[DFT (PBEsol)] Fe8CoNi (P3m1, no. 156): computed band gap = 0.0 eV
[HSE12s] CoNiAlSi2 (Pm, no. 6): computed band gap = 0.0 eV
[MACE-MPA-0 (machine-learned potential)] TaRu (P4/mmm, no. 123), -0.5% biaxial strain in the (100) plane: volume = 16 Å³ per atom [observed: unstrained TaRu (P4/mmm): volume = 15.79 Å³/atom (diffraction)]
[rev-vdW-DF2] Ag2AsF8 (C2/m): formation energy = -1.7 eV per atom
[HSE06 hybrid DFT] CaAuZn3 (I4mm, no. 107): computed band gap = 0.0 eV
[rSCAN] Li2CdSiSe4 (I-42m, no. 121): formation energy = -1.0 eV per atom
[SevenNet-0+D3(BJ) (machine-learned potential)] XeCl2 (xenon dichloride) (I4/mmm, no. 139) (remark: doubtful: it relaxed to a cell whose proportions differ from the given one's by over 8%; without LO-TO splitting): highest zone-center phonon frequency = 532 cm⁻¹
[MS-B86bl] V3W5 (Im-3m, no. 229), -1.2% uniaxial strain along [111]: density of states within about 0.2 eV of the Fermi level = 0.546 states/eV per atom
[DFT (PBEsol)] MgMn2SnO6 (R3, no. 146): largest spin moment on one atom = 3.885 μB
[r2SCAN meta-GGA] NiCu3O6 (Cmmm, no. 65): volume = 10 Å³ per atom
[B1WC] CaReF6 (R-3, no. 148), -0.8% uniaxial strain along [0001]: largest spin moment on one atom = 2.597 μB, median energy of the optical transitions = 12.97 eV
[r2SCAN meta-GGA] CoRu5Sn6 (C2/m): density of states within about 0.4 eV of the Fermi level = 0.634 states/eV per atom, spin polarisation near the Fermi level = -33.36 %, shear modulus (Hill average) = 59.58 GPa, Young's modulus (Hill average) = 157.2 GPa, largest spin moment on one atom = 1.912 μB, Poisson's ratio (Hill average) = 0.320
[r2SCAN meta-GGA] Hf2PdN (Cmcm, no. 63), +3% uniaxial strain along [100], other dimensions held: computed band gap = 0.0 eV
[DFT (PBEsol)] GaS (gallium(II) sulfide) (Pnnm, no. 58), started as Pnnm: density = 4.217 g/cm³ [observed: GaS (hexagonal (lamellar), P63/mmc): density = 3.86 g/cm³]
[r2SCAN+SOC] PuIn3 (P4/mmm, no. 123), +2.4% biaxial strain in the (001) plane (remark: not the ground state): net magnetic moment = 0.0 μB per atom
[DFT (PBEsol)] Sr2Co2In (Immm, no. 71), spins alternating (001) planes: density of states within about 0.4 eV of the Fermi level = 1.030 states/eV per atom, largest spin moment on one atom = 0.958 μB, energy relative to the ferromagnetic start = -0.89 meV per Co atom